Calculated properties

compound, symmetry, system, experiment, method, volume per atom [A^3/atom]
Co5Pd, P-3m1, at 10 GPa, -, PBEsol, 10.8
Cu2SnS3, Imm2, -, Cu2SnS3 (Cc): volume 20.11 Å³/atom (diffraction), HSE03, 20.4
RbCd4P2As, P4/mmm, -, -, PET-OMat-S (machine-learned potential), 27.0
ordered NaGa0.5Al0.5O2, I-4, -, -, LDA, 12.1
AgErTe2, R-3m, -, -, PBEsol, 27.4
MgCuPtZn3, Amm2, -, -, SevenNet-l3i5 (machine-learned potential), 16.0
SrTe2O6, R3, -, -, HSE06+D3, 15.1
WAl, P4/mmm, -, -, rMS-RPBEl, 15.3
Ga2BP3, Cmc21, -, -, r2SCAN, 16.9
GeO2, Pna21, +0.5% uniaxial strain along [100], unstrained GeO2 (P42/mnm): volume 9.26 Å³/atom (diffraction), r²SCAN+rVV10, 14.7
Cs2RbCdF6, C2/m, -, -, SevenNet-0 (machine-learned potential), 22.8
D03 Fe3Ge, -, +2.4% uniaxial strain along [111], unstrained Fe3Ge (P63/mmc): volume 12.21 Å³/atom (diffraction), BEEF-vdW, 12.0